CrPtTe$_4$ (space group P2/m) | rev-vdW-DF2 | unit-cell edge length a: 5.585 Å | unit-cell parameter b: 3.992 Å | c lattice constant: 6.859 Å | volumetric mass density: 8.226 g cm⁻³ | mean nearest-neighbor separation: 2.700 Å | interaxial angle β in the conventional cell: 90.20 degrees
W$_2$S$_3$Se (space group P3m1), +3% uniaxial strain along [11-20] | PBE+D3(BJ) | unit-cell edge length a: 3.193 Å | c lattice constant: 12.24 Å | volumetric mass density: 8.194 g cm⁻³ | mean nearest-neighbor separation: 2.422 Å | shortest S–neighbor distance in the first coordination shell: 2.399 Å | distance from S to its farthest first-shell neighbor: 2.431 Å
TaGe$_2$Sb (space group R3m) | r²SCAN | unit-cell edge length a: 3.727 Å | c lattice constant: 20.72 Å | volumetric mass density: 8.956 g cm⁻³ | mean nearest-neighbor separation: 2.646 Å | shortest Ge–neighbor distance in the first coordination shell: 2.551 Å | distance from Ge to its farthest first-shell neighbor: 2.655 Å
Eu$_4$Sn$_2$Si$_3$Ge (space group Amm2) | PBE+U | unit-cell edge length a: 4.682 Å | unit-cell parameter b: 10.54 Å | c lattice constant: 10.55 Å
Cu2CdSnO4 (space group C2/m) | r²SCAN | unit-cell edge length a: 11.79 Å | unit-cell parameter b: 3.258 Å | c lattice constant: 5.923 Å | volumetric mass density: 6.262 g cm⁻³ | mean nearest-neighbor separation: 1.918 Å | interaxial angle β in the conventional cell: 100.3 degrees
Ba$_2$Ni$_5$Ge$_4$ (space group C2/m), +1.6% biaxial strain in the (010) plane | r²SCAN | unit-cell edge length a: 12.67 Å | unit-cell parameter b: 3.999 Å | c lattice constant: 9.692 Å | volumetric mass density: 6.612 g cm⁻³ | mean nearest-neighbor separation: 2.518 Å | shortest Ba–neighbor distance in the first coordination shell: 3.392 Å; vs lab value: Ba2Ni5Ge4 (C2/m): a = 12.523, b = 4.056, c = 9.503 Å (on the paper's own axes)
Ti3TaSi8 (space group Cm), +3.6% uniaxial strain along [010] | PBEsol | unit-cell edge length a: 6.953 Å | unit-cell parameter b: 7.413 Å | c lattice constant: 6.888 Å | volumetric mass density: 5.310 g cm⁻³ | mean nearest-neighbor separation: 2.519 Å | shortest Ta–neighbor distance in the first coordination shell: 2.617 Å
ZrTi$_3$Si$_4$ (space group Pm), -0.5% biaxial strain in the (001) plane | r²SCAN | unit-cell edge length a: 5.059 Å | unit-cell parameter b: 3.656 Å | c lattice constant: 6.681 Å | volumetric mass density: 4.665 g cm⁻³ | mean nearest-neighbor separation: 2.500 Å | shortest Ti–neighbor distance in the first coordination shell: 2.562 Å
Ga$_5$P$_2$Bi$_3$ (space group Imm2), -4.5% biaxial strain in the (100) plane | PBE | unit-cell edge length a: 4.410 Å | unit-cell parameter b: 20.67 Å | c lattice constant: 5.755 Å | volumetric mass density: 6.570 g cm⁻³ | mean nearest-neighbor separation: 2.482 Å | shortest Bi–neighbor distance in the first coordination shell: 2.666 Å
gallium arsenide (GaAs), -1% uniaxial strain along [111] | PBEsol | unit-cell edge length a: 5.649 Å | volumetric mass density: 5.330 g cm⁻³ | mean nearest-neighbor separation: 2.438 Å | shortest Ga–neighbor distance in the first coordination shell: 2.438 Å | distance from Ga to its farthest first-shell neighbor: 2.449 Å | mean lateral strain ε$_{lat}$: 0.195 %; vs lab value: unstrained GaAs (F-43m): a = 5.6 Å, density = 5.32 g/cm³ (semi-insulating)
LaBiAl2O6 (space group R32), at 7.5 GPa | PBEsol | unit-cell edge length a: 5.293 Å | c lattice constant: 12.84 Å | volumetric mass density: 7.960 g cm⁻³ | mean nearest-neighbor separation: 1.985 Å | mean Al-site bond distance (CN = 6): 1.880 Å
Sc$_2$InGaO$_6$ (space group Cm) | PBE | unit-cell edge length a: 11.46 Å | unit-cell parameter b: 3.217 Å | c lattice constant: 7.084 Å | volumetric mass density: 4.905 g cm⁻³ | mean nearest-neighbor separation: 1.996 Å | interaxial angle β in the conventional cell: 106.2 degrees
Ga6AlInP8 (space group Pm) | PBE | unit-cell edge length a: 6.807 Å | unit-cell parameter b: 3.933 Å | c lattice constant: 13.05 Å | volumetric mass density: 3.900 g cm⁻³ | mean nearest-neighbor separation: 2.388 Å | interaxial angle β in the conventional cell: 100.0 degrees
barium stannate (BaSnO$_3$) (space group Imma) | PBE | unit-cell edge length a: 5.910 Å | unit-cell parameter b: 8.358 Å | c lattice constant: 5.910 Å | volumetric mass density: 6.918 g cm⁻³ | mean nearest-neighbor separation: 2.259 Å; vs lab value: BaSnO3 (Pm-3m): density = 7.24 g/cm³
ZrMoS$_4$ (space group P$\bar{6}$m2) | rev-vdW-DF2 | unit-cell edge length a: 3.355 Å | c lattice constant: 12.24 Å | volumetric mass density: 4.389 g cm⁻³ | mean nearest-neighbor separation: 2.495 Å
WMoN$_2$ (space group P3m1) | PBE | unit-cell edge length a: 2.938 Å | c lattice constant: 6.359 Å | volumetric mass density: 10.75 g cm⁻³ | mean nearest-neighbor separation: 1.995 Å